DFT results

Compound & Space group & Case & experiment & Functional & Remark & Calculated E$_{gap}$ [eV] \\
\hline
tantalum vanadium molybdenum oxide TaVMoO$_8$ & Cm & - & - & GGA-PBEsol & - & 1.04 \\
AsSbSeTe2 & - & sheet & - & HSE & - & 1.05 \\
Nb$_3$Mo$_2$CN$_4$ & Amm2 & +1.5% biaxial strain in the (001) plane, other dimensions held & - & GGA-PBE & - & 0.00 \\
SrSnTi2O6 & P4/mmm & on the lattice of SrSnZr2O6 & - & LAK & - & 2.08 \\
SnSiGe2O8 & P-1 & - & - & RPBE & - & 1.83 \\
ordered GaAs$_{0.8}$Sb$_{0.2}$ & Cm & +4.5% uniaxial strain along [010], other dimensions held & - & PW91 & doubtful: the gap is so narrow that the bands may be crossed or inverted & 0.03 \\
GeF$_2$ & Pnma & - & - & DFT-LDA & - & 3.64 \\
indium antimonide InSb & Pa$\bar{3}$ & - & InSb (zincblende, F-43m): band gap 0.17 eV (300 K) & HSEsol & - & 0.00 \\
ordered Sn$_{0.375}$Si$_{0.625}$ & C2/c & -1.2% uniaxial strain along [100] & - & PBE0@PBE & - & 1.55 \\
zirconium platinum sulfide ZrPtS$_4$ & P2/m & -3% biaxial strain in the (100) plane & - & HSE06@PBE & - & 0.95 \\
Ge2CO6 & C222 & - & - & GGA-PBE & - & 3.48 \\
MoSi$_2$C$_3$ & P3m1 & +1.5% biaxial strain in the (0001) plane & - & rVV10 & - & 0.00 \\
B4 ZnO & - & - & band gap 3.3 eV (hexagonal) & GW (G0W0@PBE) & - & 1.62 \\
marcasite-type RuP$_2$ & Pnnm & +3% uniaxial strain along [100], other dimensions held & unstrained RuP2 (Pnnm): band gap 1.0 eV (powder, 300 K, handbook value) & DFT-LDA & - & 0.33 \\
K2SnCl6 & Fm-3m & -1.2% uniaxial strain along [110] & - & GW (G0W0@PBE) & - & 4.62 \\
ordered RuGe$_{0.75}$Si$_{0.25}$ & R3 & -2.25% biaxial strain in the (0001) plane & - & HSE06@PBE & doubtful: the k-points may have missed a band edge, or a crossing of bands & 0.34 \\
Pb$_2$Si$_4$C$_3$Ge$_3$ & P3m1 & - & - & r²SCAN & - & 0.00 \\
TiMoN$_2$O$_2$ & C2/m & +1% biaxial strain in the (010) plane & - & HSE & - & 2.58 \\
antifluorite Li$_2$Te & Fm$\bar{3}$m & - & - & GW (G0W0@PBE) & - & 3.66 \\
lithium cobalt manganese oxide Li$_2$CoMn$_3$O$_8$ & R$\bar{3}$m & - & - & GGA-PBE & - & 0.00 \\
tantalum molybdenum carbide Ta$_5$MoC$_6$ & C2/m & +5.4% shear strain between [010] and [001] & - & LAK & - & 0.00 \\
tin tungsten oxide SnWO$_5$ & I4mm & - & - & DFT-LDA & - & 1.95 \\
Zn$_3$AsSb & Pm$\bar{3}$m & - & - & GGA-PBEsol & - & 0.00 \\
potassium molybdenum fluoride K$_3$MoF$_6$ & Fm$\bar{3}$m & at 10 GPa & - & HSE06@PBE & - & 3.29 \\